Computed values

| Crystal | Symmetry | Case | Method | Remark | Result | measured |
|---|---|---|---|---|---|---|
| InAlPSb | P-4m2 | - | B3PW91 | - | calculated smallest direct gap 1.277 eV | - |
| MgAl2ZrO6 | R32 | - | GGA-PBE | - | density 4.536 g/cm³; mean distance to the nearest neighbour 1.927 Å; lattice constant a 5.154 Å; lattice constant c 12.68 Å; mean distance from the Mg site to its 3 nearest neighbours 2.011 Å | - |
| SnZrS4 | - | free-standing 2D crystal | GGA-PBEsol | - | electron affinity 6.3 eV | - |
| RuBr3 | P63/mcm | +2.4% biaxial strain in the (0001) plane | PBE+D3(BJ) | - | volume 27 Å³/atom | unstrained RuBr3 (P63/mcm): volume = 26.69 Å³/atom (293 K, diffraction) |
| Al2CuRuNi2 | P-4m2 | - | MACE-MPA-0 (machine-learned potential) | - | volume 15 Å³/atom | - |
| AuAl4 | Ccce | - | GGA-PBEsol | - | density of states within about 0.2 eV of the Fermi level 0.332 states/eV per atom | - |
| GeSiCSn | P3m1 | - | r²SCAN | - | density of states within about 0.4 eV of the Fermi level 0.154 states/eV per atom | - |
| ordered W0.75Mo0.25Se2 | - | free-standing 2D crystal | GGA-PBEsol | - | ionization potential 5.2 eV | - |
| alpha-cristobalite SiO2 | P41212 | -1% uniaxial strain along [001] | non-SCC DFTB (tight binding) | - | volume 13 Å³/atom | unstrained SiO2 (P41212): volume = 14.11 Å³/atom (10 K, diffraction) |
| ReMoS2Se2 | - | free-standing 2D crystal | WC | - | density of states within about 0.2 eV of the Fermi level 0.474 states/eV per atom | - |
| ordered Mg0.125Cd0.375Zn0.5O | P3m1 | -2% (0001) biaxial strain | GGA-PBEsol | doubtful: the gap is so narrow that the bands may be inverted | hole mass (harmonic mean over directions) 0.240 m_e | - |
| NiPd2Mn | Pmm2 | shear strain of +3.6% between the [100] and [010] directions | GGA-PBEsol | - | density of states within about 0.2 eV of the Fermi level 1.183 states/eV per atom; mean Fermi velocity 2.268 10⁵ m/s; largest spin moment on one atom 3.498 μB; energy relative to the unstrained cell 5.529 meV/atom; shear stress 3.718 GPa | - |
| PbMgSeTe | R3m | - | PET-MAD-S 1.6 (machine-learned potential) | - | volume 28 Å³/atom | - |
| cubic CsTlCl3 | Fm-3m | - | SevenNet-l3i5 (machine-learned potential) | - | formation energy -1.4 eV/atom | - |
| L12 Ni3Pt | Pm-3m | - | GGA-PBE | - | density of states within about 0.2 eV of the Fermi level 1.558 states/eV per atom; spin polarisation near the Fermi level -73.74 %; largest spin moment on one atom 0.734 μB | - |
| ordered Sn0.5Ge0.5O2 | Pmn2_1 | -1% (010) biaxial strain | WC | - | volume 11 Å³/atom | - |